* GaInN2 in #123: PET-MAD-S 1.6 (machine-learned potential) volume 11.1 Å³ per atom
* Al7As6Ga2P3 in #8, -1.5% axial strain in the [100] direction: GLLB-SC hole mass (harmonic mean over directions) 0.286 m_e
* FeHSe2 in #58, (100)-plane biaxial strain: +4.5%: r2SCAN+rVV10 calculated band gap 0.00 eV
* IrNbO8Ru2 in #35: DFT (LDA) volume 10.6 Å³ per atom
* CdZnF4 in I41/a: HSE06@PBE calculated smallest direct gap 5.726 eV
* Co7Fe3Mn2 in #69: DFT-PBEsol (remark: doubtful) formation energy 0.03 eV per atom
* Cr4MgNiO8 in #216: DFT (LDA) (remark: doubtful) density of states within about 0.4 eV of the Fermi level 0.616 states/eV per atom, spin polarisation near the Fermi level 18.18 %
* beta-HgS in #216: PET-OMat-S (machine-learned potential) formation energy -0.12 eV per atom [experiment: formation enthalpy = -12.9 kcal/mol (metacinnabar)]
* AsIn4P2Sb in #160: PBEsol+D3 formation energy -0.12 eV per atom
* AlAsInP in #25, strained +3% in shear between [100] and [001]: DFT-PBEsol hole mass (harmonic mean over directions) 0.185 m_e, energy relative to the unstrained cell 3.094 meV/atom, shear stress 1.379 GPa
* As2Se3 in #14: PBE+D3(BJ) formation energy -0.09 eV per atom [experiment: formation enthalpy = -85.9 kJ/mol (at 298 K, by fluorine combustion calorimetry)]
* Bi2PtSnO6 in R-3: DFT-PBE (remark: doubtful: it includes the strain energy of another functional's geometry) formation energy -0.90 eV per atom
* Pb2VO2F5 in P-1: PBE+U volume 15.3 Å³ per atom [experiment: volume = 14.36 Å³/atom (100 K, diffraction)]
* MoCrNi2 in P4/mmm, +2.4% biaxial strain in the (001) plane, other dimensions held: DFT-PBE (remark: doubtful) density of states within about 0.2 eV of the Fermi level 1.265 states/eV per atom, mean Fermi velocity 2.829 10⁵ m/s, energy relative to the unstrained cell 21.65 meV/atom, mean in-plane stress, positive in tension 11.21 GPa
* ClSi2Y3 in #164: PET-OMAD-S (machine-learned potential) elastic constant C44 44.74 GPa
* GeBi2Se2Te2 in R-3m: DFT (LDA) density of states within about 0.2 eV of the Fermi level 0.139 states/eV per atom
* Ca2In2O5 in #15: DFT-HSE06 calculated band gap 2.50 eV
* W3O5Se4 in Amm2: DFT (LDA) volume 21.0 Å³ per atom
* GaTe, ultrathin sheet: DFT-r2SCAN ionization potential 5.52 eV
* GeMg4O8Si in #82: DFT-PBEsol density 3.328 g/cm³, mean distance to the nearest neighbour 1.780 Å, lattice constant a 7.031 Å, lattice constant c 6.579 Å, mean distance from the Mg site to its 4 nearest neighbours 1.987 Å
* Pb2SSe in #123: DFT (LDA) elastic Debye temperature 230.5 K
* Co4CuNi3 in #47, +3% axial strain in the [010] direction: DFT (LDA) longest distance from Co to its first shell of neighbours 2.492 Å, mean transverse strain -0.956 %
* chalcopyrite CuGaSe2: DFT-PBE formation energy -0.49 eV per atom [experiment: formation enthalpy = -0.8203 eV/atom]
* NbSe2, ultrathin sheet: PET-MAD-S 1.6 (machine-learned potential) (remark: without LO-TO splitting) highest zone-center phonon frequency 277 cm⁻¹